Calculated properties

When Rb₂SiF₆ (rubidium fluorosilicate) in Fm3̄m is calculated with r2SCAN meta-GGA, the mean electron mass is 0.53 electron masses. When CuCl (cuprous chloride) in F4̄3m (at the lattice parameters of CuBr) is calculated with GFN1-xTB (tight binding), the mean electron mass is 0.51 electron masses. As measured, unstrained CuCl (F-43m) has an electron mass of 0.43 m_e (experimental value from a literature table).